DFT results

ZrAg2F7 (P21/c, no. 14) | HSE06 | theoretical Eg^dir 0.58 eV
barium zinc oxysulfide (Cmcm, no. 63) | HSE06 | theoretical Eg^dir 3.69 eV | theoretical Eg (with SOC) 3.40 eV; vs measured: band gap 3.9 eV (powder, diffuse reflectance)
Sn2Sb2Te5 (P-3m1, no. 164) | HSE06 | theoretical Eg^dir 0.44 eV | theoretical Eg (with SOC) 0.12 eV
Mo2Ba3O9 (R-3c, no. 167) | HSE06 | theoretical Eg^dir 4.40 eV | theoretical Eg (with SOC) 4.35 eV | crystal density 5.98 g/cm³ | decomposition energy (negative if stable) 23 meV atom⁻¹